1. TaMoIr2 (space group Cmmm, orthorhombic): r²SCAN ρ(300 K) 13 μΩ·cm
2. rutile-type iridium oxide: GGA-PBEsol ρ(300 K) 8 μΩ·cm [experiment: resistivity 35 μΩ cm (rutile, bulk)]
3. La2CuZnAl6 (space group P4mm): r²SCAN ρ(300 K) 19 μΩ·cm
4. NbSiAs (space group P4/nmm, tetragonal), biaxial ε∥ = -2%, (110) plane: r²SCAN ρ(300 K) 35 μΩ·cm [experiment: unstrained NbSiAs (P4/nmm): resistivity 410 μΩ cm (300 K)]
5. MgAu2Al (space group P4/mmm, tetragonal): r²SCAN ρ(300 K) 10 μΩ·cm
6. HfZr2B6 (space group P6/mmm, hexagonal): r²SCAN ρ(300 K) 5 μΩ·cm
7. BaPt2Zn4 (space group I4/mmm, tetragonal): r²SCAN ρ(300 K) 30 μΩ·cm
8. HfAs (space group R3m, rhombohedral): r²SCAN (remark: doubtful) ρ(300 K) 57 μΩ·cm
9. Sc3AlC (space group P63/mmc, hexagonal), cell parameters taken from Sc3AlO: r²SCAN (remark: doubtful) ρ(300 K) 55 μΩ·cm
10. GaAl5N5P (space group P3m1, trigonal), biaxial ε∥ = +1%, (0001) plane: GGA-PBEsol (remark: doubtful) ρ(300 K) 255 μΩ·cm
11. MgScInSi (space group Pmmm), on the lattice of MgScInAl: r²SCAN ρ(300 K) 21 μΩ·cm
12. Zr2Ru (space group I4/mmm, tetragonal): GGA-PBEsol ρ(300 K) 22 μΩ·cm
13. Sc2GeTe (space group P63/mmc): r²SCAN (remark: doubtful) ρ(300 K) 30 μΩ·cm
14. Lu3Zn2Ga (space group P4/mmm): r²SCAN ρ(300 K) 29 μΩ·cm
15. TiMo6 (space group R-3m, rhombohedral): GGA-PBEsol ρ(300 K) 6 μΩ·cm
16. MgNbCuNi (space group F-43m, cubic): r²SCAN ρ(300 K) 51 μΩ·cm
17. WPt3 (space group P4/mmm, tetragonal): r²SCAN ρ(300 K) 10 μΩ·cm
18. Pd5In (space group R32), on the lattice of Ag5In: GGA-PBEsol ρ(300 K) 15 μΩ·cm
19. LaCd2 (space group P6/mmm, hexagonal): r²SCAN ρ(300 K) 55 μΩ·cm
20. Zr2W2C3 (space group R-3m, rhombohedral): r²SCAN ρ(300 K) 60 μΩ·cm
21. Ti3Mo3IrAl (space group R3, rhombohedral): r²SCAN ρ(300 K) 91 μΩ·cm
22. W2MoAl (space group Ama2, orthorhombic): r²SCAN ρ(300 K) 24 μΩ·cm
23. HfCoGa5 (space group P4/mmm): r²SCAN ρ(300 K) 16 μΩ·cm
24. Ta3Cu2Al3 (space group P3m1, trigonal): GGA-PBEsol ρ(300 K) 83 μΩ·cm
25. TaW2MoP4 (space group Pmm2): r²SCAN ρ(300 K) 19 μΩ·cm
26. TiRh2Ga (space group I4/mmm): GGA-PBEsol ρ(300 K) 22 μΩ·cm
27. W4VC5 (space group P-6m2, hexagonal): GGA-PBEsol ρ(300 K) 27 μΩ·cm
28. HfZr2NbN4 (space group Pmm2, orthorhombic): GGA-PBEsol ρ(300 K) 23 μΩ·cm
29. L12 Ni3Sn: GGA-PBEsol (remark: doubtful) ρ(300 K) 33 μΩ·cm [experiment: Ni3Sn (P63/mmc): resistivity 6.5 μΩ cm (single crystal, 300 K, resistivity with current along c)]
30. In2AlP3 (space group P-3m1, trigonal): GGA-PBEsol ρ(300 K) 43 μΩ·cm
31. PtAuAgZn (space group P4mm): GGA-PBEsol ρ(300 K) 4 μΩ·cm
32. Zr2CdC (space group P63/mmc, hexagonal), cell parameters taken from Zr2InC: GGA-PBEsol ρ(300 K) 41 μΩ·cm